First-principles data

Compound & Space group & System & Theory & Theoretical smallest direct gap [eV] & observed \\
\hline
AlPO4 & P21 & +2.4% biaxial strain in the (001) plane, other dimensions held & SOGGA & 5.511 & - \\
HgSc4As4Se & R3m & +3% uniaxial strain along [11-20] & rSCAN & 1.626 & - \\
PtO2 (platinum dioxide) & #186 & biaxially strained by +2% in the (0001) plane & B3LYP & 3.774 & - \\
Ge2TeSe4S2 & C2 & on the lattice of Sn2TeSe4S2 & HSE & 1.386 & - \\
CsLaS2 & R3m & - & HSE & 3.647 & - \\
c-boron nitride & - & [110]–[001] shear strain: +1.5% & revM11 & 15.78 & BN (hexagonal (h-BN), P63/mmc): smallest direct gap 6.45 eV (film, doped, 300 K, photocurrent excitation spectroscopy) \\
NaC & P-62m & - & r²SCAN & 3.633 & - \\
C-type lutetium pyrosilicate & - & at a pressure of 12 GPa & HSE & 6.710 & Lu2Si2O7 (C2/m) at ambient pressure: optical gap 7.15 eV (10 K, exciton peak in synchrotron VUV luminescence excitation) \\
InAl2N3 & #44 & biaxially strained by -0.5% in the (010) plane & GGA-PBEsol & 1.774 & - \\
Cs2Cd2SnTe4 & #12 & -3% strain along the [100] axis, no transverse cell relaxation & HSE & 2.068 & - \\
chalcopyrite zinc germanium phosphide & - & biaxially strained by -0.5% in the (001) plane & HSE & 2.130 & unstrained ZnGeP2 (I-42d): smallest direct gap 2.39 eV (300 K, reflectance spectra) \\
CdInAlTe4 & #82 & at the lattice parameters of ZnInAlTe4 & DD-RSH-CAM & 2.263 & - \\